First-principles data

Q: What does r²SCAN give for Fe2AsTe [P63/mmc] (remark: doubtful: it relaxed to a cell whose proportions differ from the given one's by over 8%)?
A: The average DOS within approximately ±0.2 eV of the Fermi level is 1.042 states/eV per atom, the spin polarization ratio near the Fermi energy is -60.54 % and the maximum atom-resolved spin moment is 3.141 Bohr magnetons.

Task: estimate the GGA-PBEsol result for Hf₄MoSi₃C₈ [P3m1, no. 156] (remark: doubtful).
Answer: c 22.49 Å

Task: estimate the r²SCAN result for ZrCo6P4 [P-6m2].
Answer: average DOS within approximately ±0.4 eV of the Fermi level 0.646 states/eV per atom

Q: What does r²SCAN give for Ga₃Al₄As₆Sb [Imm2, no. 44]?
A: The cell volume per atom is 23.7 Å^3/atom.

Q: What does rVV10 give for C₂₄H₁₅F₆O₈NS₈ [P1̄, no. 2]?
A: The average electron effective mass is 3.61 mₑ.

Task: estimate the WC result for AgAl [P6/mmm, no. 191] (keeping the AgIn lattice) (remark: doubtful).
Answer: average DOS within approximately ±0.2 eV of the Fermi level 0.395 states/eV per atom

Task: estimate the GGA-PBEsol result for CaGa4O7 [C2/c] (+2.4% uniaxial strain along [100]).
Answer: cell volume per atom 13.7 Å^3/atom
Measurements on unstrained CaGa4O7 (C2/c) find a volume of 13.36 Å³/atom (diffraction).

Q: What does PET-OMat-S (machine-learned potential) give for Sc₄Ag₂TlAl [R3̄m, no. 166] (remark: without LO-TO splitting)?
A: The highest-frequency Γ mode without LO–TO splitting is 259 cm-1.

Task: estimate the r²SCAN result for ErZrCo₂ [Fm3̄m, no. 225].
Answer: calculated band-gap energy 0.00 eV

Q: What does GGA-PBEsol give for Sn13C [Imm2]?
A: The average DOS within approximately ±0.4 eV of the Fermi level is 0.192 states/eV per atom.

Task: estimate the MS2 result for HfAuCuIn [F-43m] (on the lattice of HfPdCuIn).
Answer: average DOS within approximately ±0.2 eV of the Fermi level 0.323 states/eV per atom

Q: What does HSE give for silver hydrogen fluoride [P6₃/mmc, no. 194] (+1.6% (0001) biaxial strain)?
A: The unit-cell parameter a is 3.878 Å, the c is 9.148 Å, the density ρ is 4.095 g/cm^3, the mean NN distance is 1.478 Å, the minimum first-shell coordination distance d_min of F is 1.131 Å and the maximum distance from F to its first-shell neighbors is 1.131 Å.

Task: estimate the GGA-PBEsol result for Co₂₁B₆Sn₂ [Fm3̄m, no. 225].
Answer: average DOS within approximately ±0.4 eV of the Fermi level 1.188 states/eV per atom, spin polarization ratio near the Fermi energy -38.97 % and maximum atom-resolved spin moment 1.716 Bohr magnetons

Task: estimate the mBEEF result for LaIr₂ [Fd3̄m, no. 227].
Answer: average DOS within approximately ±0.2 eV of the Fermi level 0.565 states/eV per atom

Task: estimate the TASK result for chalcopyrite zinc silicon phosphide [I4̄2d, no. 122] (under biaxial strain of +1.6% in the (001) plane, other dimensions fixed).
Answer: average electron effective mass 0.37 mₑ
Experimentally, unstrained ZnSiP2 (I-42d) has an electron mass of 0.11 m_e (300 K, Hall effect).

Q: What does HLE17 give for bismuth iridate pyrochlore (uniaxial strain ε = +1.6% along [111])?
A: The average DOS within approximately ±0.4 eV of the Fermi level is 0.375 states/eV per atom.